Calculated properties

Task: estimate the r²SCAN result for B2CoFe4Si (I4/mcm).
Answer: shear modulus 110 GPa and Young's modulus 281 GPa

Q: What does r²SCAN give for the Ta-V-In-Sn compound Ta2V4InSn (P4/mmm)?
A: The shear modulus is 70 GPa and the Young's modulus is 181 GPa.

Q: What does r²SCAN give for iron tantalum oxide (Fe7Ta3O18) (P312)?
A: The shear modulus is 60 GPa and the Young's modulus is 160 GPa.

Q: What does r2SCAN+rVV10 give for TlNdTe2 (R-3m)?
A: The shear modulus is 20 GPa and the Young's modulus is 51 GPa.

Task: estimate the r²SCAN result for Heusler Co2MnSn.
Answer: shear modulus 92 GPa and Young's modulus 235 GPa

Q: What does r2SCAN+U+rVV10 give for Fe3(PO4)(OH)6·3H2O (C2)?
A: The shear modulus is 38 GPa and the Young's modulus is 96 GPa.

Task: estimate the r2SCAN+U result for CdFe6In6O21Sn (P63/m).
Answer: shear modulus 70 GPa and Young's modulus 186 GPa

Task: estimate the r²SCAN result for Heusler Cu2HfAl (Fm-3m).
Answer: shear modulus 59 GPa and Young's modulus 155 GPa

Q: What does r²SCAN give for Ta3NiH4 (R3c)?
A: The shear modulus is 70 GPa and the Young's modulus is 189 GPa.

Task: estimate the r2SCAN+rVV10 result for BrI2OTa (C2/m).
Answer: shear modulus 17 GPa and Young's modulus 42 GPa

Task: estimate the r²SCAN result for Mn2Co3Si (Cmmm).
Answer: shear modulus 123 GPa and Young's modulus 310 GPa

As measured, TiSi (Pnma) has a Young's modulus of 255 GPa (polycrystal, nanoindentation at 50 mN).
Q: What does r²SCAN give for titanium silicide (TiSi) (I41/amd)?
A: The shear modulus is 96 GPa and the Young's modulus is 238 GPa.